With LDA, we obtain for Ag5CuSn2 in Pmm2 a calculated energy gap of 0.00 eV.
With HSE, we obtain for Zn2PBr in P3m1 a calculated energy gap of 0.73 eV.
With GGA-PBE, we obtain for Zn<sub>2</sub>Mg<sub>2</sub>SSe<sub>2</sub>Te in P-42<sub>1</sub>m, No. 113 (2/2 superlattice) a calculated energy gap of 1.72 eV.
Calculations on a free-standing 2D crystal of tungsten disulfide (WS<sub>2</sub>) (bilayer, one layer rotated by 180°, S directly above W) with HSEsol yield a calculated energy gap of 1.92 eV.
Calculations on CoMnFe<sub>2</sub>B<sub>4</sub> in Pm, No. 6 (2/2 superlattice) with TPSS yield a calculated energy gap of 0.00 eV.
Calculations on a free-standing 2D crystal of GeBiSbTe4 (two layers, turned 180°, Te over Ge) with HSE (remark: doubtful: the gap is so narrow that the bands may be crossed or inverted) yield a calculated energy gap of 0.10 eV.
With PW91, we obtain for Zr<sub>2</sub>SO in P-6m2, No. 187 a calculated energy gap of 0.00 eV.
In the lab, InSb (F-43m) shows a band gap of 0.18 eV (cubic, 300 K). Calculations on zinc-blende indium antimonide in F-43m, No. 216 with GGA-PBE yield a calculated energy gap of 0.00 eV.
With HSE06@PBE, we obtain for MgZnSn2Se4 in Pm (1 + 1 superlattice) a calculated energy gap of 0.99 eV.
Calculations on InAlGa2As2Sb2 in #6 (2 + 2 superlattice) with GGA-PBE yield a calculated energy gap of 0.27 eV.
Experiment gives MgSe (zinc blende, F-43m) a band gap of 4.05 eV (300 K). With GGA-PBE, we obtain for B1 magnesium selenide a calculated energy gap of 1.75 eV.
Calculations on a sheet of MoS2 (two layers, parallel, S over a hollow) with HSE yield a calculated energy gap of 1.76 eV.
Calculations on Ni<sub>2</sub>Pd<sub>2</sub>CoMnFe<sub>2</sub> in Pmmm, No. 47 (1/1 superlattice) with GGA-PBEsol yield a calculated energy gap of 0.00 eV.
Calculations on a free-standing 2D crystal of zirconium disulfide (ZrS<sub>2</sub>) with HSE yield a calculated energy gap of 1.91 eV.
With GGA-PBE, we obtain for hexagonal Sn2CoCuMn2 in P-6m2, #187 a calculated energy gap of 0.00 eV.
Measurements on Si (Fd-3m) find a band gap of 1.17 eV (diamond). Calculations on diamond cubic silicon in Fd-3m, No. 227 with PBE0 yield a calculated energy gap of 1.87 eV.
With HSE06@PBE, we obtain for a sheet of InGaS2 (two layers, parallel, S over a hollow) a calculated energy gap of 2.28 eV.
Calculations on SnTiS<sub>2</sub>Se<sub>2</sub> in P3m1, No. 156 with r2SCAN+rVV10 yield a calculated energy gap of 0.22 eV.
As measured, MgGeO3 (Pbca) has an optical gap of 5.68 eV (polycrystal, 295 K, diffuse reflectance). Calculations on magnesium metagermanate (MgGeO<sub>3</sub>) in Cm, No. 8 with LDA (remark: doubtful: the gap is so narrow that the bands may be crossed or inverted) yield a calculated energy gap of 0.02 eV.
Calculations on a sheet of Cd2PCl (two layers, turned 180°, Cd over Cl) with PBE+D3 yield a calculated energy gap of 0.00 eV.
Calculations on NiPt<sub>2</sub>TiSi<sub>4</sub> in Pm, No. 6 with GGA-PBEsol yield a calculated energy gap of 0.00 eV.
With LDA, we obtain for GaAlPAs in Pmm2, No. 25 (3/3 superlattice) a calculated energy gap of 1.07 eV.
Calculations on bismuth ferrite (BiFeO<sub>3</sub>) in R3c, No. 161 with LDA (remark: not the ground state) yield a calculated energy gap of 0.00 eV.
Calculations on AlCuNi in P3m1, No. 156 with RPBE yield a calculated energy gap of 0.00 eV.
With LDA, we obtain for SnTiO<sub>4</sub> in Cmmm, No. 65 (1/1 superlattice) a calculated energy gap of 1.66 eV.
With LDA, we obtain for a free-standing 2D crystal of PtSSe a calculated energy gap of 1.45 eV.
With PBE+D3, we obtain for LaCa in P4/nmm, No. 129 (2/2 superlattice) a calculated energy gap of 0.00 eV.
With r²SCAN, we obtain for ZnCdS2 in Pmmn (2 + 2 superlattice) a calculated energy gap of 0.45 eV.
With WC, we obtain for ordered ZnSe<sub>0.5</sub>S<sub>0.5</sub> in P3m1, No. 156 (4/4 superlattice) a calculated energy gap of 1.10 eV.
With GGA-PBEsol, we obtain for Zr2Ti2NbWN6 in P3m1 (2 + 2 superlattice) a calculated energy gap of 0.00 eV.
Calculations on Cu<sub>2</sub>Li<sub>4</sub>GeSb in P-4m2, No. 115 (1/1 superlattice) with GGA-PBE yield a calculated energy gap of 0.00 eV.
Calculations on WSiC<sub>2</sub> in P6<sub>3</sub>mc, No. 186 with GGA-PBE yield a calculated energy gap of 0.00 eV.